| Compound | Space group | Theory | Remark | Result | experiment |
|---|---|---|---|---|---|
| KNbCl6 | P312 | r²SCAN+rVV10 | - | mean atomic volume 30.0 Å³ per atom | - |
| monoclinic NaBaBO3 | C2/m | r²SCAN | - | magnetic moment 0.00 μB per atom | - |
| trigonal strontium protactinium oxide (SrPa2O6) | P-31m | r²SCAN | - | density 7.00 g/cm³; cohesive energy 7.20 eV per atom | - |
| tetragonal potassium cobalt oxide (KCoO2) | P4/nmm | r²SCAN+U | the magnetic order is undecided | highest magnetic moment on any atom 2.68 μ_B; saturation magnetisation μ_0M_s 0.00 T | - |
| K2AgCuF6 | P21/m | r²SCAN | - | highest magnetic moment on any atom 0.94 μ_B; saturation magnetisation μ_0M_s 0.09 T; absolute spin polarisation at the Fermi level 5 %; lowest energy among non-FM spin configurations, referenced to FM 16 meV per magnetic atom | - |
| orthorhombic intermetallic LaNiIn2 | Cmcm | r²SCAN | - | mean atomic volume 22.7 Å³ per atom | - |
| tetragonal intermetallic Mn2NiAl | P4/mmm | GGA-PBE | - | heat of formation -0.23 eV per atom | - |
| trigonal barium iron oxide (BaFeO3) | P-3m1 | r²SCAN+U | - | highest magnetic moment on any atom 3.86 μ_B; saturation magnetisation μ_0M_s 0.06 T; absolute spin polarisation at the Fermi level 100 %; lowest energy among non-FM spin configurations, referenced to FM -17 meV per magnetic atom | BaFeO3 (cubic perovskite, Pm-3m): saturation moment per atom 0.7 μB (powder, in a saturating field, magnetisation) |
| hexagonal vanadium tungsten phosphide (VWP2) | P63/mmc | r²SCAN | - | density 8.89 g/cm³; formation energy with respect to competing phases -34 meV atom⁻¹; cohesive energy 5.56 eV per atom; DOS(E_F) 0.56 per eV per atom | - |
| Se2O4 | P-1 | r²SCAN+D4 | - | crystal lattice energy 126.1 kJ/mol; non-dispersion-corrected lattice energy 85.9 kJ/mol | - |
| Cs4Au3Cl | Im-3m | GGA-PBE | - | mean atomic volume 40.8 Å³ per atom | - |
| ZrMnSb | F-43m | GGA-PBE | - | magnetic moment 0.67 μB per atom | - |
| orthorhombic lithium hafnium titanium oxide (LiHfTiO4) | Imma | r²SCAN | - | magnetic moment 0.00 μB per atom | - |
| rhombohedral TeSeO6 | R-3 | r²SCAN | - | calculated band gap 1.57 eV | - |
| monoclinic EuSO4 | P21/m | r²SCAN+U, with Eu²⁺ and U = 5 eV | - | position of the lowest unoccupied 4f level (r2SCAN+U) 13.4 eV; highest filled 4f level in r2SCAN+U 2.4 eV | - |
| monoclinic LiBO2 | P21/c | r²SCAN | - | density 2.24 g/cm³; formation energy with respect to competing phases 16 meV atom⁻¹; cohesive energy 5.91 eV per atom | density 2.18 g/cm³ |